Computed values

- Ag₂InMnO₄ (C2/m): HSE06 largest spin moment on one atom 3.546 μB
- Au₂Cs₄PSb (Amm2): r²SCAN50 calculated smallest direct gap 3.624 eV
- Pb₅SSe₄ (R3m): r²SCAN (remark: without LO-TO splitting) top optical phonon 246 cm⁻¹
- Au₅Ta (P4/mmm): EAM (force field) (remark: doubtful: it relaxed to a cell whose proportions differ from the given one's by over 8%) elastic constant C11 232.3 GPa, elastic constant C12 99.75 GPa, elastic constant C13 141.2 GPa, elastic constant C33 170.9 GPa, elastic constant C44 35.01 GPa
- Pd₂Ta (Immm), under biaxial strain of +3.6% in the (001) plane: optPBE-vdW (remark: without LO-TO splitting) top optical phonon 198 cm⁻¹
- In6Se3S (Pm): HISS volume 26.5 Å³ per atom
- Hf₂S (dihafnium sulfide) (P6₃/mmc), [112̄0] axis strained by +2.4%, remaining dimensions unchanged: optPBE-vdW density of states within about 0.2 eV of the Fermi level 0.476 states/eV per atom, energy relative to the unstrained cell 6.391 meV/atom, uniaxial stress, positive in tension 4.385 GPa
- InKMg₂S₄ (I4̄2m): MACE-MPA-0 (machine-learned potential) shear modulus (Hill average) 11.42 GPa, Young's modulus (Hill average) 30.81 GPa, elastic constant C11 78.06 GPa, elastic constant C12 38.09 GPa, elastic constant C13 32.96 GPa, elastic constant C33 26.48 GPa
- Tl₃AsSe₃ (thallium arsenic selenide) (R3m), pressurized to 0.5 GPa: PBEsol (remark: without LO-TO splitting) top optical phonon 233 cm⁻¹
- RbK5P2 (P3m1), +1.5% biaxial strain in the (0001) plane, other dimensions held: HSE06 calculated smallest direct gap 0.777 eV, energy relative to the unstrained cell 1.938 meV/atom, mean in-plane stress, positive in tension 0.550 GPa
- CaSO₄ (anhydrous calcium sulfate) (I4₁/amd): r²SCAN lowest optical phonon at the zone centre (negative if imaginary) 87.66 cm⁻¹, mean lattice thermal conductivity at 300 K 8.371 W/(m K), lattice thermal conductivity across the c axis at 300 K 6.656 W/(m K), lattice thermal conductivity along the c axis at 300 K 11.80 W/(m K), mean lattice thermal conductivity at 300 K with a single isotope of each element 8.471 W/(m K) [expt.: CaSO4 (anhydrite, Cmcm): thermal conductivity = 4.77 W/(m K) (298 K), thermal conductivity = 5.1 W/(m K), thermal conductivity = 4.76 W/(m K) (polycrystal, 298 K)]
- Ge₂SSe (I4₁/amd): optB88-vdW (remark: without LO-TO splitting) top optical phonon 175 cm⁻¹
- Ge₂Ta₂TiZr (I4mm): r²SCAN density 10.00 g/cm³, mean distance to the nearest neighbour 2.723 Å, lattice constant a 3.835 Å, lattice constant c 14.59 Å, mean distance from the Ti site to its 5 nearest neighbours 2.760 Å
- Al2SiS (I-42d): LDA calculated band gap 1.06 eV
- BGaTi (P6̄m2), under biaxial strain of -0.5% in the (0001) plane: PBEsol lowest optical phonon at the zone centre (negative if imaginary) 101.4 cm⁻¹
- AlCaOSc₂ (P4/mmm): PBEsol energy of formation -1.40 eV per atom
- Pb6Se5Te (C2/m): PET-OMAD-S (machine-learned potential) (remark: without LO-TO splitting) top optical phonon 128 cm⁻¹
- Cu₄S₄Zr (I4̄2m), under biaxial strain of -0.8% in the (110) plane: r²SCAN+D3(BJ) volume 17.8 Å³ per atom
- Au₂Rb₂SeTe (Amm2): HSE06 lattice constant a 7.379 Å, lattice constant b 7.151 Å, lattice constant c 8.536 Å, density 5.689 g/cm³, mean distance to the nearest neighbour 2.845 Å, mean distance from Te to its 2 nearest neighbours 2.591 Å
- I₄Na₂Pb (Cmmm): WC mean electron mass 0.46 electron masses
- chalcopyrite zinc silicon diarsenide: PET-OMat-S (machine-learned potential) mean lattice thermal conductivity at 300 K 17.25 W/(m K), lattice thermal conductivity across the c axis at 300 K 17.42 W/(m K), lattice thermal conductivity along the c axis at 300 K 16.91 W/(m K), mean lattice thermal conductivity at 300 K with a single isotope of each element 17.89 W/(m K) [expt.: thermal conductivity = 14 W/(m K) (298 K), thermal conductivity = 14 W/(m K) (300 K), thermal conductivity = 0.14 W/(cm K) (300 K)]
- PtRh (Pm3̄m): PBEsol volume 14.6 Å³ per atom
- RbNbS2 (P-6m2): r²SCAN hole mass (harmonic mean over directions) 0.462 m_e
- CoSn (P2₁/m), fixed AuSn cell: HSE06 density of states within about 0.2 eV of the Fermi level 0.379 states/eV per atom, spin polarisation near the Fermi level -1.95 %, largest spin moment on one atom 2.051 μB